Calculated properties

crystal; symmetry; case; functional; remark; result; observed
GaPt₂Hf; P6₃/mmc; under biaxial strain of +1.5% in the (112̄0) plane; PBEsol; without LO-TO splitting; top optical phonon 230 cm-1; -
W₂YCsO₈; P3̄m1; -; PBEsol; doubtful; hole mass (harmonic mean over directions) 3.442 m_e; -
WTiTa₂C₃; R3m; -; HSE06; -; density of states within about 0.2 eV of the Fermi level 0.343 states/eV per atom; -
Ga₃InBa; I4̄m2; +3% biaxial strain in (001), no Poisson relaxation; HSE06; -; lowest optical phonon at the zone centre (negative if imaginary) 43.34 cm⁻¹; -
HgSnS; Pmn21; -; PBEsol; -; "density 7.323 g/cm³; mean distance to the nearest neighbour 2.830 Å; lattice constant a 3.757 Å; lattice constant b 7.469 Å; lattice constant c 5.678 Å; mean distance from the Sn site to its 3 nearest neighbours 2.639 Å"; -
CrNb₃C₄; Pm3̄m; under biaxial strain of +2% in the (001) plane; AM05; -; "density of states within about 0.2 eV of the Fermi level 0.371 states/eV per atom; spin polarisation near the Fermi level 2.53 %; largest spin moment on one atom 2.102 μB; energy relative to the unstrained cell 18.86 meV/atom; mean in-plane stress, positive in tension 13.66 GPa"; -
In₂TiZr₃C₂; P3m1; -; r²SCAN; -; energy of formation -0.83 eV/atom; -
Sn₄Ga₂Co₂SrBa; Amm2; -; rMS-RPBEl; doubtful: it includes the strain energy of another functional's geometry; energy of formation -0.35 eV/atom; -
CuAu-I-type MnPt; -; +2.25% biaxial strain in (110), no Poisson relaxation; LDA (VWN); -; "density of states within about 0.4 eV of the Fermi level 0.592 states/eV per atom; largest spin moment on one atom 3.668 μB"; unstrained MnPt (P4/mmm): ordered moment 4.3 μB (for Mn, neutron diffraction)
NiAl4; R-3m; -; AM05; -; density of states within about 0.2 eV of the Fermi level 0.417 states/eV per atom; -
GaCuMg₂Sr; I4mm; keeping the SrMg₂AuGa lattice; r²SCAN; -; "density of states within about 0.2 eV of the Fermi level 0.659 states/eV per atom; Drude plasma energy (mean over directions) 5.723 eV; Drude plasma energy (in the basal plane) 5.554 eV; Drude plasma energy (along c) 6.047 eV; resistivity times mean free path, ρλ (mean over directions) 10.63 10⁻¹⁶ Ω m²; resistivity times mean free path, ρλ (in the basal plane) 10.28 10⁻¹⁶ Ω m²"; -
MoPAs; Cmc21; -; HSE06; -; calculated band gap 0.00 eV; -
BaPtZnAl2; I4mm; -; HSE06; -; lowest optical phonon at the zone centre (negative if imaginary) 75.71 cm⁻¹; -
Ba4NaCuO6; C2/m; -; MACE-MPA-0 (machine-learned potential); doubtful: the cell and its end members may not have kept one structure; energy of mixing from Ba2NaO3 and Ba2CuO3 in the Immm structure -86.46 meV/atom; -
rhombohedral bismuth ferrite; -; +2% biaxial strain in (101̄0), no Poisson relaxation; HSE06; -; net moment 0.00 μB/atom; BiFeO3 (perovskite): saturation moment per atom 0.01 μB (in a saturating field, 5 K, weak ferromagnetism of canted antiferromagnet, epitaxial film, SQUID magnetometry)
AgNaSn2Cl6; R3; -; N12-SX; -; calculated band gap 4.36 eV; -
Ni₂VNb; Imma; -; PBEsol; -; "density of states within about 0.4 eV of the Fermi level 0.866 states/eV per atom; shear modulus (Hill average) 53.58 GPa; Young's modulus (Hill average) 148.3 GPa; highest zone-centre vibration of the computed cell 279.1 cm⁻¹; energy of mixing from NbNi and VNi in the P4/nmm structure 35.37 meV/atom; Poisson's ratio (Hill average) 0.384"; -
Al3As2Sb; I-4m2; -; r²SCAN; -; energy of formation -0.47 eV/atom; -
VNb₃C₂Si₂; Pm; -; PBEsol; without LO-TO splitting; top optical phonon 678 cm-1; -
strontium peroxide (SrO₂); Immm; uniaxial strain ∥ [100]: -2%; DD-r²SCANH; -; calculated smallest direct gap 6.047 eV; -
chalcopyrite CuGaTe2; I-42d; +3% uniaxial strain along [100]; HISS+SOC; -; lowest optical phonon at the zone centre (negative if imaginary) 60.66 cm⁻¹; -
GaInRbCsO₄; I4̄; P = 6 GPa; r²SCAN; -; static permittivity 9.0; -
TlCsI₂; R3m; -; r²SCAN; -; static permittivity 9.4; -
BiMgSbF₁₂; P1; -; rVV10; without LO-TO splitting; top optical phonon 637 cm-1; -
Al₉Pt₂Sr; P6/mmm; -; MACE-MPA-0 (machine-learned potential); -; "shear modulus (Hill average) 34.60 GPa; Young's modulus (Hill average) 91.61 GPa; elastic constant C11 144.6 GPa; elastic constant C12 85.92 GPa; elastic constant C13 60.32 GPa; elastic constant C33 101.6 GPa"; -
3R-molybdenum ditelluride; -; P = 6 GPa; rev-vdW-DF2; -; calculated smallest direct gap 1.068 eV; MoTe2 (P63/mmc) at ambient pressure: smallest direct gap 1.06 eV (spectroscopic ellipsometry)
SnRuMg₂; P6₃/mmc; -; HSE06; -; calculated band gap 0.00 eV; -
AlTi₅C₂; P6̄m2; -; PET-OMAD-S (machine-learned potential); -; energy of formation -0.62 eV/atom; -
RuMn₄Ta; F4̄3m; under biaxial strain of +2% in the (111) plane; HSE06; -; lowest optical phonon at the zone centre (negative if imaginary) 143.4 cm⁻¹; -
GaRhS; Pmn2₁; -; HISS; -; calculated band gap 1.03 eV; -
Na2InAlSe4; I-4; -; AM05; -; calculated smallest direct gap 2.018 eV; -
InAl₅As₄Bi₂; P3m1; -; r²SCAN; -; volume 26.6 Å³/atom; -